Calculated properties

Task: estimate the DFT-PBEsol result for Ba3V2O8 (space group R-3m).
Answer: V/N 15.5 A^3/atom
Experimentally, it has a volume of 15.79 Å³/atom (diffraction).

Task: estimate the PET-MAD-S 1.6 (machine-learned potential) result for V2IrRh (space group Cmmm) (+5.4% shear strain between [100] and [001]).
Answer: total energy per atom referenced to zero strain 10.61 meV per atom and shear component of the stress tensor 4.670 GPa

Task: estimate the DFT-r2SCAN result for Cs3Tl2GaO6 (space group C2/m) (+1.5% biaxial strain in the (010) plane, other dimensions held) (remark: doubtful).
Answer: hole effective mass m<sub>h</sub>* harmonically averaged over directions 2.268 mₑ

Q: What does DFT-HSE06 give for gadolinium orthovanadate (space group No. 141) (under uniaxial strain of -2.4% in the [001] direction, other dimensions fixed)?
A: The total magnetic moment per atom is 1.17 Bohr magnetons per atom.